strontium zirconium oxide SrZr3O6 [P4/mmm], at the lattice parameters of SrTi3O6 by GGA-PBE (remark: doubtful) => Fermi-level density of states 0.444 states/eV per atom
cadmium zinc sulfide Cd2ZnS3 [C2], biaxial ε∥ = +1%, (001) plane by GGA-PBEsol => reciprocal of the direction-averaged inverse hole effective mass 0.300 mₑ, total energy per atom referenced to zero strain 1.020 meV atom⁻¹, direction-averaged in-plane stress σip (positive for tension) 0.807 GPa
TiSi3O8 [Cmmm], biaxial ε∥ = -0.8%, (100) plane by GGA-PBEsol => lattice parameter a 6.048 Å, b-axis lattice constant 6.072 Å, lattice parameter c 5.475 Å, mass density 4.296 g/cc, average nearest-neighbour interatomic distance 1.786 Å, minimum first-shell distance around Ti 1.902 Å
cubic elpasolite Cs2NaFeF6 by GGA-PBEsol => largest atomic spin magnetic moment 4.115 μ_B
In4V2O7 [P-3m1] by r²SCAN => reciprocal of the direction-averaged inverse hole effective mass 0.199 mₑ
Fe-Pt-Co compound Fe2Pt3Co3 [P4mm] by EAM (force field) => G_VRH 54.09 GPa, polycrystalline Young's modulus (Hill) 148.5 GPa, elastic stiffness c11 288.1 GPa, elastic stiffness c12 167.9 GPa, elastic stiffness c13 185.5 GPa, elastic stiffness c33 185.3 GPa
TaSiCSn [Pmm2] by r²SCAN => maximum first-shell Ta–neighbour separation r_max 3.108 Å
cobalt monogermanide [Pnma] by GGA-PBE => electronic density of states near the Fermi level (within about 0.2 eV) 0.814 states/eV per atom
gallium phosphate [I-4] by r²SCAN (remark: doubtful) => reciprocal of the direction-averaged inverse hole effective mass 4.495 mₑ
ditantalum nitride [P-3m1], [0001] axis strained uniaxially by -1.2% by GGA-PBEsol => average transverse strain 0.469 %
stannite-type copper cadmium tin selenide, biaxial ε∥ = +1%, (001) plane by GGA-PBEsol => average volume per atom 24.1 Å³ per atom [experiment: unstrained Cu2CdSnSe4 (I-42m): volume = 24.26 Å³/atom (diffraction)]
ordered SnSi2.5Ge2.5C [R3m], uniaxially strained by +2% along [0001], zero transverse strain by optB88-vdW => electronic density of states near the Fermi level (within about 0.4 eV) 0.109 states/eV per atom